{"compound": "Zn2SnGeO6", "space_group": "R3", "system": "+1.6% biaxial strain in the (10-10) plane", "method": "DFT-PBEsol", "c-axis lattice parameter [Å]": 13.80, "ρ [g/cm³]": 6.523, "avg. NN distance r_NN [Å]": 1.951, "minimum first-shell coordination distance d_min of Sn [Å]": 2.042, "distance from Sn to its farthest first-shell neighbor [Å]": 2.156, "lattice strain perpendicular to the (10-10) planes [%]": -1.245}
{"compound": "InAlN2", "space_group": "P3m1, trigonal", "system": "-2% biaxial strain in the (10-10) plane", "method": "DFT-PBEsol", "c-axis lattice parameter [Å]": 5.340, "ρ [g/cm³]": 5.597, "avg. NN distance r_NN [Å]": 1.934, "minimum first-shell coordination distance d_min of N [Å]": 1.848, "distance from N to its farthest first-shell neighbor [Å]": 2.151, "lattice strain perpendicular to the (10-10) planes [%]": 1.637}
{"compound": "InGaAlP3", "space_group": "P3m1, trigonal", "system": "-1% biaxial strain in the (10-10) plane", "method": "DFT-PBEsol", "c-axis lattice parameter [Å]": 19.22, "ρ [g/cm³]": 3.897, "avg. NN distance r_NN [Å]": 2.371, "minimum first-shell coordination distance d_min of In [Å]": 2.472, "distance from In to its farthest first-shell neighbor [Å]": 2.526, "lattice strain perpendicular to the (10-10) planes [%]": 0.712}
{"compound": "Ba2ZrSnO6", "space_group": "P4/mmm, tetragonal", "system": "-0.5% uniaxial strain along [100]", "method": "DFT (r2SCAN)", "c-axis lattice parameter [Å]": 8.310, "ρ [g/cm³]": 6.658, "avg. NN distance r_NN [Å]": 2.242, "minimum first-shell coordination distance d_min of Ba [Å]": 2.919, "distance from Ba to its farthest first-shell neighbor [Å]": 2.971, "mean lateral strain ε_lat [%]": 0.112}
{"compound": "Pb3ZrTi2O9", "space_group": "Pmm2, orthorhombic", "system": "+0.8% biaxial strain in the (001) plane", "method": "DFT-PBE", "remark": "doubtful", "c-axis lattice parameter [Å]": 4.553}
{"compound": "LaAgV2O6", "space_group": "P4/mmm", "system": "at 8 GPa", "method": "DFT-PBE", "remark": "doubtful", "c-axis lattice parameter [Å]": 7.617, "distance from V to its farthest first-shell neighbor [Å]": 1.991}
{"compound": "CuMnSb", "space_group": "I-4m2, tetragonal", "system": "-3% uniaxial strain along [100]", "method": "DFT-PBEsol", "c-axis lattice parameter [Å]": 6.047, "ρ [g/cm³]": 7.535, "avg. NN distance r_NN [Å]": 2.572, "minimum first-shell coordination distance d_min of Cu [Å]": 2.572, "distance from Cu to its farthest first-shell neighbor [Å]": 2.592, "mean lateral strain ε_lat [%]": 1.048}
{"compound": "MgGe2HfO5", "space_group": "P3m1, trigonal", "method": "r²SCAN+rVV10", "remark": "doubtful", "c-axis lattice parameter [Å]": 15.35}
{"compound": "La2FeAlO6", "space_group": "I4/m, tetragonal", "system": "+1.5% biaxial strain in the (110) plane", "method": "DFT-PBE", "c-axis lattice parameter [Å]": 7.874}
{"compound": "CuCd2GaS4", "space_group": "I-42m", "system": "-3.6% biaxial strain in the (100) plane", "method": "DFT-PBE", "c-axis lattice parameter [Å]": 10.98, "ρ [g/cm³]": 4.630, "avg. NN distance r_NN [Å]": 2.371, "minimum first-shell coordination distance d_min of S [Å]": 2.318, "distance from S to its farthest first-shell neighbor [Å]": 2.530, "lattice strain perpendicular to the (100) planes [%]": 4.675}
{"compound": "HgCl (dimercury dichloride)", "space_group": "I4/mmm, tetragonal", "method": "r²SCAN+D3(BJ)", "c-axis lattice parameter [Å]": 11.04, "ρ [g/cm³]": 7.193, "avg. NN distance r_NN [Å]": 2.458, "minimum first-shell coordination distance d_min of Hg [Å]": 2.458, "distance from Hg to its farthest first-shell neighbor [Å]": 2.570, "observed": "a = 4.48, c = 10.906 Å (calomel), density = 7.15 g/cm³ (298 K)"}
{"compound": "LaIr3", "space_group": "R-3m, rhombohedral", "system": "+3% uniaxial strain along [1-100]", "method": "DFT (r2SCAN)", "c-axis lattice parameter [Å]": 26.48, "ρ [g/cm³]": 15.83, "observed": "unstrained LaIr3 (rhombohedral PuNi3 type, R-3m): a = 5.32, c = 26.34 Å (hexagonal setting, diffraction)"}
{"compound": "ScInO3", "space_group": "R3c, rhombohedral", "system": "-0.75% biaxial strain in the (10-10) plane", "method": "DFT-PBEsol", "c-axis lattice parameter [Å]": 14.33, "ρ [g/cm³]": 5.702, "avg. NN distance r_NN [Å]": 2.068, "minimum first-shell coordination distance d_min of O [Å]": 2.050, "distance from O to its farthest first-shell neighbor [Å]": 2.276, "lattice strain perpendicular to the (10-10) planes [%]": 0.712}
{"compound": "Pb2FeNbO6", "space_group": "P4/mmm, tetragonal", "system": "-1% biaxial strain in the (100) plane", "method": "DFT-PBE", "c-axis lattice parameter [Å]": 8.121, "ρ [g/cm³]": 8.502, "avg. NN distance r_NN [Å]": 2.119, "minimum first-shell coordination distance d_min of Pb [Å]": 2.657, "distance from Pb to its farthest first-shell neighbor [Å]": 3.039, "lattice strain perpendicular to the (100) planes [%]": 0.696, "observed": "unstrained PbNb0.5Fe0.5O3 (alloy, rhombohedral perovskite, R3m): density = 8.47 g/cm³ (ceramic, 298 K, X-ray density, X-ray diffraction)"}
{"compound": "In2PAs", "space_group": "P-4m2, tetragonal", "system": "+3% uniaxial strain along [100]", "method": "DFT-PBE", "c-axis lattice parameter [Å]": 5.960, "ρ [g/cm³]": 4.943, "avg. NN distance r_NN [Å]": 2.617, "minimum first-shell coordination distance d_min of P [Å]": 2.596, "distance from P to its farthest first-shell neighbor [Å]": 2.620, "mean lateral strain ε_lat [%]": -0.821}
{"compound": "Na2S (disodium sulfide)", "space_group": "P63/mmc, hexagonal", "method": "DFT-PBEsol", "remark": "doubtful", "c-axis lattice parameter [Å]": 6.469}
{"compound": "InGa4Sb5", "space_group": "R3m, rhombohedral", "system": "+1% biaxial strain in the (0001) plane", "method": "DFT-PBEsol", "c-axis lattice parameter [Å]": 53.39, "ρ [g/cm³]": 5.516, "avg. NN distance r_NN [Å]": 2.666, "minimum first-shell coordination distance d_min of Ga [Å]": 2.645, "distance from Ga to its farthest first-shell neighbor [Å]": 2.688, "lattice strain perpendicular to the (0001) planes [%]": -0.606}
{"compound": "MgCu2", "space_group": "I4/mmm, tetragonal", "method": "DFT-PBE", "remark": "doubtful", "c-axis lattice parameter [Å]": 8.873, "distance from Cu to its farthest first-shell neighbor [Å]": 3.200}
{"compound": "delafossite LuAgO2", "system": "+1% uniaxial strain along [11-20]", "method": "DFT-PBEsol", "c-axis lattice parameter [Å]": 18.46, "ρ [g/cm³]": 8.436, "avg. NN distance r_NN [Å]": 2.086, "minimum first-shell coordination distance d_min of Lu [Å]": 2.219, "distance from Lu to its farthest first-shell neighbor [Å]": 2.227, "mean lateral strain ε_lat [%]": -0.227, "observed": "unstrained LuAgO2 (R-3m): a = 3.409, c = 18.588 Å (powder XRD)"}
{"compound": "Co4GeSi3", "space_group": "R3, rhombohedral", "system": "+2% uniaxial strain along [1-100]", "method": "DFT-PBE", "c-axis lattice parameter [Å]": 7.778, "ρ [g/cm³]": 7.133, "avg. NN distance r_NN [Å]": 2.336, "minimum first-shell coordination distance d_min of Si [Å]": 2.321, "distance from Si to its farthest first-shell neighbor [Å]": 2.834, "mean lateral strain ε_lat [%]": -0.541}
{"compound": "Ta4VC5", "space_group": "I4/mmm", "system": "+3% uniaxial strain along [100]", "method": "DFT-PBE", "c-axis lattice parameter [Å]": 22.02, "ρ [g/cm³]": 12.54, "avg. NN distance r_NN [Å]": 2.173, "minimum first-shell coordination distance d_min of V [Å]": 2.136, "distance from V to its farthest first-shell neighbor [Å]": 2.241, "mean lateral strain ε_lat [%]": -0.688}
{"compound": "Pb2ZrTiO6 (lead zirconate titanate 50/50)", "space_group": "P4mm, tetragonal", "system": "-0.75% uniaxial strain along [100]", "method": "DFT-PBEsol", "c-axis lattice parameter [Å]": 8.463, "ρ [g/cm³]": 8.065, "avg. NN distance r_NN [Å]": 2.058, "minimum first-shell coordination distance d_min of Zr [Å]": 1.955, "distance from Zr to its farthest first-shell neighbor [Å]": 2.052, "mean lateral strain ε_lat [%]": 0.333}
{"compound": "SnO2 (tin(IV) oxide)", "space_group": "C2221, orthorhombic", "method": "DFT (r2SCAN)", "remark": "doubtful", "c-axis lattice parameter [Å]": 9.732}
{"compound": "GeS (germanium(II) sulfide)", "space_group": "R3m, rhombohedral", "system": "-1.5% biaxial strain in the (0001) plane", "method": "DFT-PBEsol", "remark": "doubtful", "c-axis lattice parameter [Å]": 9.554, "distance from S to its farthest first-shell neighbor [Å]": 2.801}
{"compound": "SnSi5C4Ge2", "space_group": "P3m1, trigonal", "system": "+1% biaxial strain in the (10-10) plane", "method": "DFT-PBE", "c-axis lattice parameter [Å]": 17.54, "ρ [g/cm³]": 4.211, "avg. NN distance r_NN [Å]": 2.001, "minimum first-shell coordination distance d_min of C [Å]": 1.879, "distance from C to its farthest first-shell neighbor [Å]": 2.067, "lattice strain perpendicular to the (10-10) planes [%]": -0.541}
{"compound": "Li2Pt", "space_group": "P6/mmm, hexagonal", "method": "DFT-PBEsol", "c-axis lattice parameter [Å]": 2.647, "ρ [g/cm³]": 8.819, "avg. NN distance r_NN [Å]": 2.477, "observed": "a = 4.189, c = 2.663 Å (powder X-ray diffraction)"}
{"compound": "BaCa2PAs", "space_group": "P4mm, tetragonal", "system": "+1.6% biaxial strain in the (100) plane", "method": "DFT-PBE", "c-axis lattice parameter [Å]": 7.346, "ρ [g/cm³]": 2.858, "avg. NN distance r_NN [Å]": 2.891, "minimum first-shell coordination distance d_min of P [Å]": 2.761, "distance from P to its farthest first-shell neighbor [Å]": 3.071, "lattice strain perpendicular to the (100) planes [%]": -0.903}
{"compound": "CsO3Cl", "space_group": "R3m, rhombohedral", "method": "DFT-PBE", "remark": "doubtful", "c-axis lattice parameter [Å]": 8.884, "observed": "a = 6.424, c = 8.254 Å (298 K, X-ray diffraction)"}
{"compound": "Ta3AlC2", "space_group": "P63/mmc", "system": "+0.75% biaxial strain in the (10-10) plane", "method": "DFT-PBEsol", "c-axis lattice parameter [Å]": 19.29, "ρ [g/cm³]": 12.44, "avg. NN distance r_NN [Å]": 2.295, "minimum first-shell coordination distance d_min of Al [Å]": 2.865, "distance from Al to its farthest first-shell neighbor [Å]": 3.099, "lattice strain perpendicular to the (10-10) planes [%]": -0.398, "observed": "unstrained Ta3AlC2 (P63/mmc): a = 3.09, c = 19.16 Å, density = 12.2 g/cm³ (theoretical density from lattice parameters)"}
{"compound": "SiGe", "space_group": "R-3m", "system": "+2% uniaxial strain along [11-20]", "method": "DFT-PBEsol", "c-axis lattice parameter [Å]": 19.20, "ρ [g/cm³]": 3.854, "avg. NN distance r_NN [Å]": 2.398, "minimum first-shell coordination distance d_min of Ge [Å]": 2.409, "distance from Ge to its farthest first-shell neighbor [Å]": 2.443, "mean lateral strain ε_lat [%]": -0.424}
{"compound": "Ba2RuSnO6", "space_group": "P4/mmm, tetragonal", "system": "+2% uniaxial strain along [100]", "method": "DFT-PBE", "c-axis lattice parameter [Å]": 4.075, "ρ [g/cm³]": 6.950, "avg. NN distance r_NN [Å]": 2.215, "minimum first-shell coordination distance d_min of O [Å]": 2.037, "distance from O to its farthest first-shell neighbor [Å]": 2.113, "mean lateral strain ε_lat [%]": -0.447}
{"compound": "SnSi3O8", "space_group": "R3m, rhombohedral", "method": "DFT-PBEsol", "remark": "doubtful", "c-axis lattice parameter [Å]": 27.46, "mean distance d_avg of the 4 nearest atoms from the Sn site [Å]": 1.881}